Computed values

Crystal, Space group, System, Theory, Remark, Calculated energy band gap [eV], experimental value
B19 PdTi, -, -1.2% uniaxial deformation along [100], GGA-PBEsol, -, 0.00, -
AgCl₅Mg₂, Cmcm, -, optB88-vdW, -, 2.92, -
Fe4Ti3Si, Im-3m, -, GGA-PBEsol, -, 0.00, -
LaF3, Pmmn, -, GGA-PBEsol, -, 5.92, LaF3 (P-3c1): band gap = 9.7 eV
AlTi₅, Cmmm, "(001) plane strained biaxially by +1.6%, remaining dimensions unchanged", r²SCAN, -, 0.00, -
S₆Ti₂W, P6̄m2, lattice fixed to that of WMo₂S₆, PBEsol+DMFT, -, 0.00, -
PtFe15, Pm-3m, -, GGA-PBEsol, -, 0.00, -
MgPb₄SSe₄, I4/m, -, r²SCAN, -, 1.17, -
CdO₇Si₂Zr, C2, -, HSE06, -, 5.46, -
Mg2V2O7, P-1, -1.5% biaxial strain in the (001) plane, HSE06, -, 4.66, -
cinnabar-type CdTe, -, -, GGA-PBEsol, doubtful: the gap is so narrow that the bands may be crossed or inverted, 0.12, "CdTe (zinc blende, F-43m): band gap = 1.5 eV"
Bi₂OS₂, P4/nmm, -, LDA, -, 0.89, "band gap = 0.99 eV (tetragonal layered, CeOBiS2 type, powder, diffuse reflectance)"